Computed values

GeSn5N8 (Pm) by r2SCAN (remark: doubtful: it includes the strain energy of another functional's geometry) -> ΔHf 0.19 eV/atom
trigonal tellurium, substitutional I atom (I_Te), 1 in every 27 substituted by LDA (remark: doubtful: it includes the strain energy of another functional's geometry) -> energy of substitution -0.24 eV
rutile magnesium difluoride, (100) face, t_film = 6.9 Å by HSE06@PBE -> calculated bandgap 8.70 eV; vs measured: bulk MgF2 (P42/mnm): band gap = 12.4 eV (reflectance)
HfSnO4 (Cmmm), (100) face, t_film = 13.7 Å by HSE06@PBE -> calculated bandgap 3.01 eV
alpha-PbO2-type GeO2 (Pbcn), (100) surface, 6.5 Å film by PBE+D3(BJ) -> ionization potential (IP) 8.26 eV
zirconium titanate (ZrTiO4) (P2/c) by PBE -> maximum zone-centre vibrational frequency of the computational cell 779.8 cm⁻¹
pyrite-type silicon diphosphide (Pa-3), neutral Si on the P site (Si_P), P-rich limit, 24-atom supercell by r2SCAN (remark: doubtful: it includes the strain energy of another functional's geometry) -> E_form 1.62 eV
Hf3ZrO8 (I-42m), neutral Hf vacancy (site 1 of 2), 24-atom cell, from the pure elements by AM05 (remark: doubtful: it includes the strain energy of another functional's geometry) -> E_form 16.93 eV
GaAl4P5 (R3m), (11-20) face, t_film = 3.9 Å by SCAN -> ionization potential (IP) 6.23 eV
rhombohedral diantimony triselenide, 2D form, 2-layer-thick film by optB88-vdW (remark: doubtful: it includes the strain energy of another functional's geometry) -> cleaving energy 0.36 J m-2
InGaS2 (P63mc), 2D form, 2-layer-thick film by PBE+D3 (remark: doubtful) -> electron affinity (EA) 4.83 eV
Ga3Sn (Cm) by PBE+D3(BJ) (remark: doubtful: it includes the strain energy of another functional's geometry) -> ΔHf 0.04 eV/atom
2H-niobium(IV) sulfide, 2D form, 3-layer-thick film by PBE+D2 -> E_vac − EF 6.09 eV
Ta3NbC3 (R3m), N-on-C substitution (N_C) (site 2 of 3), 1 in every 12 substituted by PBEsol -> lattice constant a 3.108 Å, c 30.40 Å, doped-site bond distance d_avg, averaged over the 6 nearest neighbours 2.193 Å, volume change per atom -0.364 %
ZrRuP (Pnma) by LDA -> average DOS within approximately ±0.4 eV of the Fermi level 0.552 states/eV per atom
aluminium nitride (AlN), (10-10) face, t_film = 10.7 Å by LDA -> surface energy per unit area 2.49 J m-2
tungsten(IV) oxide (WO2) (P21/c) by PBE -> average DOS within approximately ±0.4 eV of the Fermi level 0.233 states/eV per atom
Pb5S4Se (I4/mmm), (110) surface, 5.9 Å film by LDA -> nearest-neighbor distance averaged over all atoms 2.695 Å, slab thickness d between the centres of the outermost atoms 2.914 Å, shortest nearest-neighbor distance 2.665 Å
Si3Ge2Sn (P3m1), (11-20) surface, 8.1 Å film, hydrogen-capped by PET-OMAD-S (machine-learned potential) -> excess energy per unit surface area vs. the bulk and free H2 molecules 0.185 J m-2
PdPtGe (Cm), Pb-on-Ge substitution (Pb_Ge) (next to 4 Pd and 5 Pt), 1 in every 9 substituted by PBEsol -> average DOS within approximately ±0.4 eV of the Fermi level 0.222 states/eV per atom
ScRuGe (P-62m) by r2SCAN -> average DOS within approximately ±0.2 eV of the Fermi level 0.248 states/eV per atom
carbon (C) (Fmmm), 2D form, 3-layer-thick film by rVV10 -> E_vac − EF 4.32 eV; vs measured: C (graphene, P63/mmc): work function = 4.34 eV (monolayer, film)
tantalum(IV) selenide (TaSe2), Bi-on-Se substitution (Bi_Se) in a sheet, 1 in every 24 substituted by revPBE (remark: doubtful: it includes the strain energy of another functional's geometry) -> energy of substitution 1.85 eV
HfTiB2 (Pmn21) by PBEsol -> ΔHf -0.80 eV/atom
2H-moly disulfide, Bi-on-S substitution (Bi_S), +3.6% (0001) epitaxial strain, dopant fraction 1/16 by PBE+D3(BJ) -> energy of substitution 2.32 eV
K3NaTe2O8 (P-3m1) by MACE-MPA-0 (machine-learned potential) -> bulk modulus 28 GPa
Pd2GeSi (Pmn21), (100) face, t_film = 3.5 Å by PBEsol -> surface energy per unit area 1.36 J m-2
zinc-blende SiGe, (110) face, hydrogen-terminated film, 21.8 Å thick by optB86b-vdW -> electron affinity (EA) 3.77 eV
HfNiSi2 (Pmn21), (100) face, t_film = 3.8 Å by r2SCAN (remark: doubtful: it includes the strain energy of another functional's geometry) -> surface energy per unit area 1.55 J m-2
GaB3N2P2 (Cm) by PBE+D3(BJ) -> lattice constant a 11.36 Å, unit-cell edge length b 3.041 Å, c 5.310 Å
Cs2Pb2I3ClBr2 (Fmmm) by SevenNet-0 (machine-learned potential) -> bulk modulus 19 GPa
orthorhombic palladium monosilicide, (001) face, t_film = 12.2 Å by PBEsol -> E_vac − EF 4.62 eV